Computed values

Compound & Space group & System & Method & Remark & Highest zone-center phonon [cm-1] & experimental value \\
\hline
TaNiSi & F-43m & -1% biaxial strain in the (001) plane & PBEsol & without LO-TO splitting & 321 & - \\
TeAsBr & P3m1 & - & HSE06+D3(BJ) & without LO-TO splitting & 251 & - \\
Cu3Au-type VPt$_{3}$ & - & -1% uniaxial deformation along [111] & r2SCAN & without LO-TO splitting & 196 & - \\
Sc2Ni2Si & Immm & -2.25% biaxial strain in the (001) plane, other dimensions held & HSE06 & without LO-TO splitting & 415 & - \\
GePb$_{8}$C & R3m & - & r2SCAN & without LO-TO splitting & 442 & - \\
copper tantalum selenide & P-43m & - & PBEsol & without LO-TO splitting & 253 & - \\
rhombohedral potassium niobate & R3m & [11-20]–[1-100] shear strain: +1.5% & PBEsol & without LO-TO splitting & 569 & unstrained KNbO3 (R3m): highest zone-centre phonon = 600 cm⁻¹ (A1(TO) frequency) \\
ZrTa$_{2}$C & Cmmm & - & PBEsol & without LO-TO splitting & 749 & - \\